{"compound": "Ni", "space_group": "Fm-3m, no. 225", "experiment": "saturation moment per atom = 0.6 μB (bulk value)", "method": "revPBE", "magnetization M [μB/atom]": 0.6}
{"compound": "MgCo₆Si₆", "space_group": "P6/mmm, no. 191", "method": "PBEsol", "formation energy [eV/atom]": -0.6}
{"compound": "TaAs", "space_group": "I4₁md, no. 109", "method": "PBEsol", "polycrystalline shear modulus in the Voigt-Reuss-Hill approximation [GPa]": 95.88, "Young's modulus (Voigt–Reuss–Hill average) [GPa]": 246.5, "elastic stiffness constant C11 [GPa]": 305.0, "elastic stiffness constant C12 [GPa]": 170.4, "elastic stiffness constant C13 [GPa]": 133.7, "elastic stiffness constant C33 [GPa]": 253.9}
{"compound": "RuFeAl₂", "space_group": "P4/mmm, no. 123", "system": "at 6 gigapascals", "method": "PBEsol", "density of electronic states g(E) within roughly 0.2 eV on either side of the Fermi level [states/eV per atom]": 0.919, "average Fermi velocity [10⁵ m/s]": 3.587, "spin polarisation near the Fermi level [%]": -43.37, "maximum spin magnetic moment on a single atom [Bohr magnetons]": 0.774}
{"compound": "Pt₃Pd₃GeSi₂", "space_group": "Amm2, no. 38", "system": "under biaxial strain of -2.4% in the (001) plane", "method": "PET-OMat-S (machine-learned potential)", "atomic volume [A^3/atom]": 15}
{"compound": "SnSi₂O₆", "space_group": "C2, no. 5", "method": "PBE", "theoretical density [g/cm³]": 3.357, "mean nearest-neighbour (NN) spacing [Å]": 1.669, "lattice parameter a [Å]": 9.363, "lattice parameter b [Å]": 4.964, "lattice parameter c [Å]": 5.766, "angle β between the conventional lattice vectors a and c [°]": 90.74}
{"compound": "CrMnSe2", "space_group": "Imm2", "method": "PBE", "density of electronic states g(E) within roughly 0.2 eV on either side of the Fermi level [states/eV per atom]": 0.529, "spin polarisation near the Fermi level [%]": 30.23, "maximum spin magnetic moment on a single atom [Bohr magnetons]": 3.877}
{"compound": "Ga₅InP₄As₂", "space_group": "Cm, no. 8", "method": "PET-OMat-S (machine-learned potential)", "polycrystalline shear modulus in the Voigt-Reuss-Hill approximation [GPa]": 41.05, "Young's modulus (Voigt–Reuss–Hill average) [GPa]": 101.9, "polycrystalline Poisson's ratio ν (Hill average)": 0.241, "H_V (empirical estimate) [GPa]": 6.198, "polycrystalline longitudinal sound velocity [km s⁻¹]": 5.170, "S-wave velocity of the polycrystalline material [km s⁻¹]": 3.020}
{"compound": "CaTiO₃", "space_group": "R3m, no. 160", "experiment": "CaTiO3 (orthorhombic perovskite, Pnma): smallest direct gap = 3.5 eV (Gamma-Gamma, approximate)", "method": "GW (G0W0 from PBE)", "calculated min. direct gap [eV]": 4.840}
{"compound": "HfZrSiGeO₈", "space_group": "I-4m2, no. 119", "system": "under biaxial strain of +2.4% in the (001) plane", "method": "PBE", "strain component in the direction normal to (001) [%]": -1.397}
{"compound": "MnFe₂", "space_group": "Cmmm, no. 65", "system": "under biaxial strain of +0.5% in the (001) plane", "method": "PBE", "maximum distance from Mn to its first-shell neighbors [Å]": 2.856, "strain component in the direction normal to (001) [%]": -0.355}
{"compound": "trigonal Te", "space_group": "P3₁21, no. 152", "system": "under biaxial strain of +1% in the (0001) plane", "experiment": "unstrained Te (hexagonal (trigonal) tellurium, P3121): highest zone-centre phonon = 141.1 cm⁻¹ (Raman)", "method": "PBEsol+D3(BJ)", "remark": "without LO-TO splitting", "top zone-centre optical mode [cm^-1]": 128}
{"compound": "Zr₂Ti₂CN₃", "space_group": "R-3m, no. 166", "method": "MACE-MPA-0 (machine-learned potential)", "polycrystalline shear modulus in the Voigt-Reuss-Hill approximation [GPa]": 152.2, "Young's modulus (Voigt–Reuss–Hill average) [GPa]": 381.4, "elastic stiffness constant C11 [GPa]": 447.6, "elastic stiffness constant C12 [GPa]": 144.5, "elastic stiffness constant C13 [GPa]": 172.0, "elastic stiffness constant C33 [GPa]": 449.8}
{"compound": "scheelite-type AgReO₄", "system": "under biaxial strain of +2.4% in the (100) plane", "method": "PET-OMAD-S (machine-learned potential)", "strain energy per atom [meV atom⁻¹]": 2.939, "average of the two in-plane principal stresses (tension taken as positive) [GPa]": 1.368}
{"compound": "In2GaAlO6", "space_group": "P-6m2", "system": "at 9 GPa", "method": "GW (G0W0 from PBE)", "calculated min. direct gap [eV]": 3.874}
{"compound": "Ni₃Zn", "space_group": "Pm-3m, no. 221", "method": "r2SCAN+rVV10", "remark": "doubtful", "average Fermi velocity [10⁵ m/s]": 3.268}